formula & space group & system & functional & remark & result & experimental value \\
\hline
Ba2Pd2SeS3 & C2 & - & DFT (r2SCAN) & - & average volume per atom 26.6 A^3/atom & - \\
C10H8Br2Fe & P21 & P = 2 GPa & HSE06+D3(BJ) & - & computed band gap Eg 4.83 eV & - \\
Ba3CaRu2O9 & P-3m1 & - & DFT (r2SCAN) & - & ΔHf -2.33 eV/atom & - \\
K2Li2TiSe4 & C222 & - & SevenNet-l3i5+D3(BJ) (machine-learned potential) & - & average volume per atom 25.3 A^3/atom & - \\
rock-salt LiBr & Fm-3m & - & DFT-PBEsol & without LO-TO splitting & maximum zone-center phonon frequency (no LO-TO splitting) 181 cm-1 & LiBr (Fm-3m): highest zone-centre phonon = 170 cm⁻¹ (film, far-infrared transmission) \\
SrCaS2O8 & R-3 & uniaxial strain ∥ [0001]: -1.6% & HSE12 & - & computed minimum vertical band gap 8.660 eV & - \\
U4ReOsAl6 & P-3m1 & uniaxial strain ∥ [0001]: +4.5% & DFT (r2SCAN) & - & computed band gap Eg 0.00 eV & - \\
Ti2SnSe6 & C2/m & - & r²SCAN+rVV10 & - & average volume per atom 24.3 A^3/atom & - \\
CuBC4N4 (copper(I) tetracyanoborate) & P-43m & ε_biax = -2% in the (110) plane & DFT (r2SCAN) & - & average volume per atom 15.5 A^3/atom & - \\
Mn6Te5S & R3 & +0.8% uniaxial strain along [11-20] & PET-OMat-S (machine-learned potential) & - & average volume per atom 22.2 A^3/atom & - \\
LuZr4TiGe4 & P4/m & - & LDA (VWN) & - & mean density of states in a window of roughly ±0.2 eV centred on EF 0.965 states/eV per atom & - \\
Ca2Ag & I4/mmm & - & PET-OMAD-S (machine-learned potential) & - & ΔHf -0.20 eV/atom & - \\
KRhF6 & R-3 & ε_biax = -2% in the (10-10) plane & DFT (LDA) & - & mean density of states in a window of roughly ±0.2 eV centred on EF 0.771 states/eV per atom; degree of spin polarisation around EF -99.36 %; largest on-site spin moment 1.100 μ_B & - \\
LaGaH6 & R-3m & - & hybrid DFT (HSE06) & - & ΔHf -0.15 eV/atom & - \\
wurtzite-derived Mg2SbN3 & Cmc21 & - & PET-OMat-S+D3(BJ) (machine-learned potential) & - & ΔHf -0.53 eV/atom & - \\
YMnPtP2 & I-4m2 & - & MACE-MPA-0 (machine-learned potential) & - & ΔHf -0.91 eV/atom & - \\